DFT results

At the PET-MAD-S 1.6 (machine-learned potential) level, Si4GeSn3 (R3m) (remark: without LO-TO splitting) shows an ω_max(Γ) of 457 cm^-1.
According to r²SCAN, an isolated sheet of GaS (on the lattice of GaSe) (remark: without LO-TO splitting) has an ω_max(Γ) of 341 cm^-1.
According to LDA, CsCl-type MgPd (Pm-3m) (remark: without LO-TO splitting) has an ω_max(Γ) of 255 cm^-1.
According to MACE-MPA-0 (machine-learned potential), orthorhombic O6Pb2ScTa (Pmm2, #25) (remark: without LO-TO splitting) has an ω_max(Γ) of 704 cm^-1. Measurements on O6Pb2ScTa (Fm-3m) find a highest zone-centre phonon of 830 cm⁻¹ (Raman scattering).
According to Stillinger-Weber (force field), rhombohedral ordered Cd0.5Zn0.5Se0.5Te0.5 (R3m, #160) (remark: without LO-TO splitting) has an ω_max(Γ) of 297 cm^-1.
According to CHGNet 0.3.0 (machine-learned potential), L10 FeNi (remark: without LO-TO splitting) has an ω_max(Γ) of 155 cm^-1.
According to PET-OMAD-S (machine-learned potential), trigonal BeCdSeTe (P3m1, #156) (remark: without LO-TO splitting) has an ω_max(Γ) of 454 cm^-1.
At the SevenNet-l3i5 (machine-learned potential) level, rhombohedral ordered Sn0.7Si0.3 (R3m, #160) (remark: without LO-TO splitting) shows an ω_max(Γ) of 405 cm^-1.
At the PBEsol level, monoclinic ordered HfSi0.75Ge0.25 (P2/m, #10) (remark: without LO-TO splitting) shows an ω_max(Γ) of 352 cm^-1.
At the PBEsol level, rock-salt SbSn (Fm-3m, #225) (+2.4% biaxial strain in the (001) plane) (remark: without LO-TO splitting) shows an ω_max(Γ) of 108 cm^-1.
According to MACE-MPA-0 (machine-learned potential), trigonal O6ScTi2Y (P-3m1, #164) (remark: without LO-TO splitting) has an ω_max(Γ) of 573 cm^-1.
According to AIREBO (force field), an isolated sheet of C (+2% uniaxial strain in its plane, at right angles to a shortest lattice vector, other dimensions held) (remark: without LO-TO splitting) has an ω_max(Γ) of 1762 cm^-1.
At the PET-MAD-S 1.6+D3(BJ) (machine-learned potential) level, trigonal S (P3_221, #154) (-3% uniaxial strain along [1-100]) (remark: without LO-TO splitting) shows an ω_max(Γ) of 457 cm^-1. Measurements on unstrained S (orthorhombic S8, Fddd) find a highest zone-centre phonon of 470 cm⁻¹ (powder, Raman).
According to SevenNet-l3i5 (machine-learned potential), tetragonal PtY2Zn (P4/mmm, #123) (-0.5% biaxial strain in the (001) plane) (remark: without LO-TO splitting) has an ω_max(Γ) of 175 cm^-1.
At the PBE level, a sheet of Hf2TiS3Se3 (+2% biaxial strain in its plane) (remark: without LO-TO splitting) shows an ω_max(Γ) of 302 cm^-1.
According to rigid-ion Morse (force field), rhombohedral ordered Sn0.75Si0.25O2 (R-3, #148) (remark: without LO-TO splitting) has an ω_max(Γ) of 826 cm^-1.
At the WC level, tetragonal ordered PbS0.5Se0.5 (P4/mmm, #123) (remark: without LO-TO splitting) shows an ω_max(Γ) of 113 cm^-1.
According to Stillinger-Weber (force field), orthorhombic ordered Cd0.2Hg0.4Zn0.4Te (Imm2, #44) (+1.5% uniaxial strain along [100]) (remark: without LO-TO splitting) has an ω_max(Γ) of 266 cm^-1.
According to PBE, cubic LaSe (Fm-3m, #225) (on the lattice of LaS) (remark: without LO-TO splitting) has an ω_max(Γ) of 215 cm^-1.
According to rev-vdW-DF2, YLuCl6 (C2) (remark: doubtful: the cell may not be fully relaxed; without LO-TO splitting) has an ω_max(Γ) of 266 cm^-1.
At the PBE level, trigonal AgBrClLi (P3m1, #156) (+2% biaxial strain in the (10-10) plane) (remark: without LO-TO splitting) shows an ω_max(Γ) of 265 cm^-1.
At the PET-OMAD-S (machine-learned potential) level, monoclinic Al2BiO8Ta (P2, #3) (remark: without LO-TO splitting) shows an ω_max(Γ) of 791 cm^-1.
At the MACE-MPA-0 (machine-learned potential) level, tetragonal Al2NiRh (P4/mmm, #123) (+1.2% uniaxial strain along [001]) (remark: without LO-TO splitting) shows an ω_max(Γ) of 358 cm^-1.
According to PBE+D3(BJ), ZrPtS4 (P2/m) (remark: without LO-TO splitting) has an ω_max(Γ) of 341 cm^-1.
According to PBEsol, orthorhombic ordered PbZr0.5Ti0.5O3 (Pmm2, #25) (remark: without LO-TO splitting) has an ω_max(Γ) of 714 cm^-1.
According to PBEsol, rutile TiO2 (P42/mnm) (+1% biaxial strain in the (001) plane, other dimensions held) (remark: without LO-TO splitting) has an ω_max(Γ) of 769 cm^-1. In experiments on unstrained TiO2 (rutile, P42/mnm), the highest zone-centre phonon is 826 cm⁻¹ (Raman).
According to PBEsol, an isolated sheet of S2Sn (remark: without LO-TO splitting) has an ω_max(Γ) of 354 cm^-1.
According to revPBE, hexagonal La2O3 (P-3m1, #164) (+3% biaxial strain in the (0001) plane) (remark: without LO-TO splitting) has an ω_max(Γ) of 418 cm^-1. In experiments on unstrained La2O3 (P-3m1), the highest zone-centre phonon is 408 cm⁻¹ (single crystal, Raman spectroscopy).
According to PBE, paraelectric LiNbO3 (remark: without LO-TO splitting) has an ω_max(Γ) of 849 cm^-1. In the lab, LiNbO3 (R-3) shows a highest zone-centre phonon of 738 cm⁻¹ (powder, Raman scattering).
According to PET-OMat-S (machine-learned potential), Cu3Au-type NaPb3 (remark: without LO-TO splitting) has an ω_max(Γ) of 132 cm^-1.
At the PBEsol level, orthorhombic BiCuF4 (Cmmm, #65) (remark: without LO-TO splitting) shows an ω_max(Γ) of 405 cm^-1.
At the EAM (force field) level, monoclinic Al3Cu (C2/m, #12) (+1.2% uniaxial strain along [100]) (remark: without LO-TO splitting) shows an ω_max(Γ) of 441 cm^-1.